monoclinic Sb4Se3STe2 in Pm, no. 6 / r2SCAN+rVV10 / mean atomic volume: 28.8 Å^3/atom
monoclinic GeSi5 in C2/m, no. 12 / PBE / mean atomic volume: 20.9 Å^3/atom
orthorhombic Mg3Zn2O5 in Immm, no. 71 / PBE / mean atomic volume: 9.8 Å^3/atom
hexagonal TaNbC2 in P-6m2, no. 187 / SevenNet-l3i5 (machine-learned potential) / mean atomic volume: 13.3 Å^3/atom
cubic Y3BiCl12 in Im-3m, no. 229 / PBEsol / mean atomic volume: 36.4 Å^3/atom
cubic Al4Sb3As in P-43m, no. 215 / PET-OMat-S (machine-learned potential) / mean atomic volume: 28.5 Å^3/atom
orthorhombic Cd4Se3Te in Pmm2, no. 25 / PBEsol / mean atomic volume: 29.4 Å^3/atom
trigonal In2AlP3 in P3m1, no. 156 / PBEsol / mean atomic volume: 23.7 Å^3/atom
zircon-type HfSiO4 / r2SCAN / mean atomic volume: 10.8 Å^3/atom [experiment: volume 10.73 Å³/atom (diffraction)]
tetragonal PrYH6 in P4/mmm, no. 123 / MACE-MPA-0 (machine-learned potential) / mean atomic volume: 9.5 Å^3/atom
InCu3O2 in P2 / PBEsol / mean atomic volume: 15.1 Å^3/atom
monoclinic Sn5S7Se3 in Cm, no. 8 / PBE+D3(BJ) / mean atomic volume: 23.5 Å^3/atom
monoclinic AlInB2N4 in Cm, no. 8 / r2SCAN / mean atomic volume: 10.1 Å^3/atom
HfTiSi2 in P21/m / PBE / mean atomic volume: 16.2 Å^3/atom
cubic Pt in Fm-3m, no. 225 / r2SCAN / mean atomic volume: 15.3 Å^3/atom [experiment: volume 15.09 Å³/atom (diffraction)]
PdPtGeSi in Pm / PBEsol / mean atomic volume: 15.4 Å^3/atom